Within SevenNet-l3i5+D3(BJ) (machine-learned potential), C22H24S4 in P-1 is found to have a formation enthalpy of -0.1 eV per atom.
CH2N4 in P1 was studied in r²SCAN+D3(BJ), where its calculated bandgap equals 5.4 eV.
Ti6CoPd in Pm-3 was studied in MACE-MPA-0 (machine-learned potential) (remark: without LO-TO splitting), where its maximum zone-center phonon frequency (no LO-TO splitting) equals 276 cm^-1.
LaYScAlO6 in R3 was studied in DFT (PBEsol), where its V/N equals 12 Å³ per atom.
BSe in R-3m was studied in HSE03, where its CBM effective mass equals 0.34 m0.
Within r²SCAN+D3(BJ)-ATM, C4H8I4Sn in P-421c is found to have a V/N of 19 Å³ per atom. When it is measured, the volume is 19.25 Å³/atom (298 K, diffraction).
Within mTASK, FeNi9Cu2 intermetallic in P4/mmm (-2.4% strain applied along the [001] axis) is found to have a total magnetic moment per atom of 0.8 μB/atom.
CdBe4S3Te2 in Imm2 was studied in PET-MAD-S 1.6 (machine-learned potential), where its V/N equals 19 Å³ per atom.
Mg2NiCu intermetallic in Fm-3m was studied in r²SCAN-L, where its V/N equals 14 Å³ per atom.
InGa4NAs4 in R3m was studied in r2SCAN meta-GGA, where its V/N equals 21 Å³ per atom.
cesium palladium sulfide (Cs2PdS2) in Cmc21 (ε_biax = -1.2% in the (100) plane) was studied in HSE06 hybrid DFT, where its longest center-to-vertex distance in the S coordination polyhedron equals 2.392 Å and its strain along the (100) plane normal equals 0.388 %.
Within PET-OMat-S (machine-learned potential), ZrNiGe2 in P4/nmm is found to have a V/N of 16 Å³ per atom.